Calculated properties

Q: What does revPBE give for a freestanding sheet of 2H-tungsten ditelluride (1-layer slab)?
A: The calculated lowest direct bandgap is 1.145 eV.

Task: estimate the optB86b-vdW result for a (0 1 0)-oriented surface of orthorhombic PtGe2 (platinum digermanide) (space group Pnnm) (6.2 Å thin film).
Answer: N(E) within ~0.2 eV of EF 0.531 states/eV per atom

Task: estimate the r2SCAN result for a (0 0 1)-oriented surface of monoclinic ordered Hf0.5Ti0.5O2 (space group C2/m) (19.4 Å thin film).
Answer: IP 7.00 eV

Q: What does r2SCAN+D3(BJ)-ATM give for nitrogen substituting for sulfur (site 2 of 3) in monoclinic TiS3 (titanium trisulfide) (space group P21/m) (sublattice concentration 1/24)?
A: The total spin magnetic moment of the cell is 0.999 μ_B and the largest local magnetic moment (spin contribution) is 0.072 μ_B.

Task: estimate the r2SCAN result for antimony substituting for selenium (site 2 of 2) in orthorhombic ordered Cd0.5Zn0.5Se0.75Te0.25 (space group Pmm2) (sublattice concentration 1/12) (remark: doubtful: it includes the strain energy of another functional's geometry).
Answer: substitution energy E_sub 2.48 eV

Q: What does HSE06 give for a freestanding sheet of monoclinic As2S3 (arsenic trisulfide) (space group P21/c) (1-layer slab)?
A: The calculated bandgap is 2.91 eV.
When bulk As2S3 (monoclinic, P21/c) is measured, the band gap is 2.5 eV.

Q: What does r2SCAN give for a (1 1 0)-oriented surface of silicon-III (7.1 Å layer with hydrogen surface passivation)?
A: The calculated bandgap is 1.33 eV.
Measurements on bulk Si (Ia-3) find a band gap of 0.03 eV (far-infrared transmission).

Task: estimate the rev-vdW-DF2 result for a (1 0 0)-oriented surface of orthorhombic palladium monosilicide (5.5 Å thin film).
Answer: N(E) within ~0.2 eV of EF 0.515 states/eV per atom